Computed values

| compound | space group | system | functional | computed energy band gap [eV] | experimental value |
|---|---|---|---|---|---|
| InBP2 | R3m, rhombohedral | - | LDA | 0.00 | - |
| EuGe2-type barium disilicide | - | (11-20) surface, 8.2 Å thick | LDA | 0.00 | bulk BaSi2 (phase not stated): band gap 1.3 eV (indirect, approximate) |
| CdI2-type hafnium disulfide | - | - | PBEsol | 0.73 | band gap 2.0 eV (1T layered) |
| nickel (Ni) | Fm-3m, cubic | (1 1 0) surface, 4.9 Å thick | PBEsol | 0.00 | bulk Ni (Fm-3m): band gap 0 eV (a metal, no gap) |
| antimony trisulfide (Sb2S3) | - | isolated sheet | HSE03 | 1.81 | - |
| Sn2SiGeO8 | Pm, monoclinic | - | r2SCAN | 2.24 | - |
| 2H-zinc sulfide | - | - | PBE0@PBE | 3.96 | band gap 3.91 eV (2H, 2 K, gap at Gamma) |
| LiZnPTeSe3 | P1 | - | HSEsol | 1.92 | - |
| Sc2InAlN4 | C2/m, monoclinic | (0 1 0) surface, 7.9 Å thick | PBEsol | 0.63 | - |
| CsK3Se6 | Cm | - | HSE06 | 1.57 | - |
| tungsten disulfide (WS2) | P6_3/mmc, hexagonal | isolated sheet, 1L | HSE06 | 2.45 | WS2 (2H monolayer, P63/mmc): optical gap 1.95 eV (monolayer, film, 280 K, photoluminescence) |
| Zn4S3Se | Cm, monoclinic | (0 1 0) surface, 5.8 Å thick | PBEsol | 2.65 | - |
| α-lead fluoride | - | (0 1 0) surface, 5.8 Å thick | PBEsol | 4.35 | bulk PbF2 (Fm-3m): band gap 5.84 eV (298 K, reflectance) |
| BiSbTe3 | R3m, rhombohedral | isolated sheet, 1L | PBEsol | 0.77 | - |
| boron nitride (BN) | Fmm2, orthorhombic | isolated sheet, 2-layer | revPBE | 4.21 | BN (hexagonal, P63/mmc): band gap 5.9 eV (monolayer, 298 K, approximate value) |
| PdAg3 | I4/mmm, tetragonal | - | PBEsol | 0.00 | - |
| Na2TaAsO6 | R-3 | - | PBE | 2.38 | - |
| TiBiRu2O6 | R3 | - | PW91 | 0.00 | - |
| MnP-type nickel monosilicide | - | (0 0 1) surface, 11.2 Å thick | vdW-DF-C09 | 0.00 | bulk NiSi (Pnma): band gap 0 eV (a metal, no gap) |
| W2C | Pbcn | (001) surface, 7.8 Å film | r2SCAN | 0.00 | bulk W2C (orthorhombic, Pbcn): band gap 0 eV (metallic, no gap) |
| α-quartz germanium dioxide | P3_221, trigonal | (0001) surface, 7.6 Å thick | LDA | 2.69 | bulk GeO2 (hexagonal, quartz type, P3121): band gap 6.6 eV |
| tetragonal BaTiO3 | P4mm | - | HSE06 | 3.27 | band gap 3.3 eV (n-type) |
| TiBrCl | P4/nmm, tetragonal | - | HSE06 | 3.34 | - |
| MgZnCd2O4 | Cmc2_1, orthorhombic | - | HSE06@PBE | 2.08 | - |